PbHfSi₂O₈ (Cmm2, no. 35) by SevenNet-l3i5 (machine-learned potential) → cell volume per atom 10.6 Å^3/atom
ordered Sb₂Se₁.₅Te₁.₅ (C2/m, no. 12) by GGA-PBE → cell volume per atom 32.0 Å^3/atom
ZnCd₃Te₂Se₂ (Cmm2, no. 35) by GGA-PBE → cell volume per atom 31.2 Å^3/atom
HfZrTiN3 (Imm2) by GGA-PBE → cell volume per atom 11.2 Å^3/atom
ordered Si₂.₅Ge₀.₅N₄ (I-4, no. 82) by GGA-PBE → cell volume per atom 10.1 Å^3/atom
cesium nickel chloride (P6₃/mmc, no. 194) by r²SCAN+rVV10 → cell volume per atom 25.7 Å^3/atom [experimental value: volume 25.93 Å³/atom (100 K, diffraction)]
TiGe₂O₆ (C2, no. 5) by SevenNet-l3i5+D3(BJ) (machine-learned potential) → cell volume per atom 15.1 Å^3/atom
TiPdGe (titanium palladium germanide) (P-62m, no. 189) by GGA-PBEsol → cell volume per atom 15.2 Å^3/atom [experimental value: volume 15.52 Å³/atom (293 K, diffraction)]
ScGaAl₂O₆ (scandium gallium aluminum oxide) (R3, no. 146) by MACE-MPA-0 (machine-learned potential) → cell volume per atom 9.7 Å^3/atom
Sn₂Fe₆GeSi₃ (P-6m2, no. 187) by GGA-PBEsol → cell volume per atom 13.9 Å^3/atom
ordered GeS₀.₂₅Te₀.₇₅ (Pm, no. 6) by r²SCAN+rVV10 → cell volume per atom 26.1 Å^3/atom
LaYCl6 (P-6) by vdW-DF-cx → cell volume per atom 24.6 Å^3/atom
beta-GaAlO₃ by PET-OMAD-S+D3(BJ) (machine-learned potential) → cell volume per atom 9.7 Å^3/atom
Ba4Hf2ZrPbO12 (I4/mmm) by GGA-PBE → cell volume per atom 15.3 Å^3/atom
RbBSe₃ (P2₁/c, no. 14) by PET-MAD-S 1.6+D3(BJ) (machine-learned potential) → cell volume per atom 26.1 Å^3/atom [experimental value: volume 26.77 Å³/atom (diffraction)]
ordered GaAs₀.₇₅P₀.₂₅ (P-43m, no. 215) by GFN1-xTB (tight binding) → cell volume per atom 23.6 Å^3/atom